crystal & symmetry & case & theory & result & observed \\
\hline
PtNi2CuAl2 & No. 99 & (1 1 0) slab, d_slab = 4.1 Å & WC & calculated band gap 0.00 eV & - \\
titanium(IV) oxide & No. 62 & (0 0 1) slab, d_slab = 18.1 Å & WC & ionization potential 6.58 eV & TiO2 (P42/mnm): ionisation energy 7.57 eV (single crystal, (001) face, UPS work function plus XPS valence-band edge) \\
Ti3Co2Ga3 & P-62m & (10-10) surface, 11.4 Å film & GGA-PBEsol & work function 4.11 eV & - \\
KSb & P21/c & - & HSE06@PBE & calculated widest gap near the Fermi level 1.233 eV; calculated gap between filled and empty levels 1.233 eV & band gap 0.9 eV \\